First-principles data

compound  symmetry  experimental value  theory  modulus of rigidity [GPa]  tensile modulus [GPa]  ν  mass per unit volume [g/cm^3]  bulk modulus −V(∂P/∂V) [GPa]  elastic anisotropy index Aᵁ
YCu$_{2}$Zn$_{2}$ intermetallic  I4/mmm  -  r²SCAN  29.1  79.4  0.36  6.92  96.1  0.84
Nb$_{4}$GeB$_{2}$P  P$\bar{6}$m2  -  r²SCAN  115  288  0.26  7.09  197  0.73
BaAg2CuV2O8  P-1  -  r²SCAN  22.5  61.5  0.36  5.62  68.7  2.3
RhSn intermetallic  Pnma  -  r²SCAN  48.7  130  0.33  9.81  123  2.2
Y$_{3}$Rh$_{3}$Ga$_{8}$ intermetallic  Immm  -  r²SCAN  56.1  143  0.27  7.54  105  0.16
SrY$_{2}$O$_{4}$ (strontium yttrium oxide)  Fd$\bar{3}$m  SrY2O4 (CaFe2O4 type, orthorhombic, Pnma): Young's modulus 162 GPa (ceramic, 298 K, about 99% dense, ultrasonic pulse-echo); SrY2O4 (Pnma): shear modulus 64 GPa (polycrystal, 99% dense, ultrasonic pulse-echo), density 5.28 g/cm³ (polycrystal, 298 K, 98.8% dense, geometric measurement)  r²SCAN  41.1  110  0.34  4.68  116  0.87
Ba$_{3}$Ti$_{2}$VO$_{9}$ (barium titanium vanadium oxide)  C2/m  -  r2SCAN+U  111  269  0.21  6.12  155  0.13
La$_{4}$Co$_{4}$Ga intermetallic  C2/m  -  r²SCAN  14.1  39.0  0.38  7.18  50.6  1.3
CaMg$_{4}$Ir intermetallic  Pmma  -  r²SCAN  25.3  63.9  0.26  3.95  44.7  0.37
Ba$_{2}$In$_{2}$O$_{5}$ (barium indium oxide)  P4/mmm  -  r²SCAN  37.9  102  0.34  6.55  104  3.1
C$_{8}$H$_{13}$NO$_{3}$S  P2$_{1}$  -  r2SCAN+rVV10  8.2  20.5  0.25  1.58  13.7  1.4
Pd$_{8}$Si$_{2}$P  C2/m  -  r²SCAN  41.3  115  0.39  9.87  177  1.3